DFT results

cubic Ba3GaO (Pm-3m) by WC => density of states within about 0.2 eV of the Fermi level 0.972 states/eV per atom
tetragonal LiZn2GaO4 (I-42m) by PET-MAD-S 1.6 (machine-learned potential) => bulk modulus 118 GPa
rhombohedral ordered Na0.5K0.5Cl (R-3m) by HSE06 => calculated band gap 6.37 eV
MgHfIrGa (F-43m) by PBEsol+D3(BJ)-ATM => mean electron effective mass 1.45 electron masses
rhombohedral Al7As2Sb5 (R3m), +1% uniaxial strain along [11-20] by PBEsol => lowest optical phonon at the zone centre (negative if imaginary) 30.61 cm⁻¹
LaSe2 (C2/m) by PET-OMAD-S (machine-learned potential) => formation energy -1.53 eV per atom
monoclinic BaSr2Pb3S6 (C2/m) by MACE-MPA-0+D3(BJ) (machine-learned potential) (remark: without LO-TO splitting) => highest zone-center phonon frequency 233 cm⁻¹
trigonal Ga2AlPAs2 (P3m1), +1.5% biaxial strain in the (0001) plane by GW (G0W0@r2SCAN) => calculated smallest direct gap 2.035 eV
Rb2LiAlF6 (Fm-3m) by N12 => volume 13.0 Å³ per atom
WNbC2 (Amm2) by HSE06 => density of states within about 0.2 eV of the Fermi level 0.508 states/eV per atom
hexagonal calcia (P6_3/mmc) by r2SCAN+D4 => static dielectric constant 12.6 [expt.: CaO (Fm-3m): static permittivity = 11.1 (infrared dielectric response)]
orthorhombic Cd3S2Se (Immm), at 1 GPa by PBEsol => density of states within about 0.2 eV of the Fermi level 0.171 states/eV per atom